Calculated properties

With DFT (LDA), we obtain for AlCl3 (space group R-3) (at 4.5 GPa) a volume per atom of 18.4 A^3/atom. When AlCl3 (C2/m) at ambient pressure is measured, the volume is 22.09 Å³/atom (diffraction).

With DFT (LDA), we obtain for K3 P1 (space group P6/mmm, no. 191) a volume per atom of 42.5 A^3/atom.

Calculations on Cd2 S1 Se1 (space group Pmc2<sub>1</sub>, no. 26) with Stillinger-Weber (force field) yield a volume per atom of 26.2 A^3/atom.

With vdW-DF3-opt1, we obtain for Re2 S1 Se6 Te1 W2 (space group Pm, no. 6) a volume per atom of 20.5 A^3/atom.

With DFT (PBEsol), we obtain for rhombohedral LaGaO<sub>3</sub> ((0001)-plane biaxial strain: +1.2%) a volume per atom of 11.9 A^3/atom. When unstrained LaGaO3 (R-3c) is measured, the volume is 11.91 Å³/atom (diffraction).

With r2SCAN+SOC, we obtain for Ge1 Hf2 (space group I4/mcm, no. 140) (uniaxial [100] strain of +3%) a volume per atom of 19.5 A^3/atom.

With PET-OMat-S (machine-learned potential), we obtain for In1 Mg1 Rb1 Sr1 (space group F-43m, no. 216) a volume per atom of 38.5 A^3/atom.

Calculations on β-Al2TiO5 (space group Cmcm) (-1% uniaxial strain along [001]) with DFT (PBEsol) yield a volume per atom of 10.1 A^3/atom.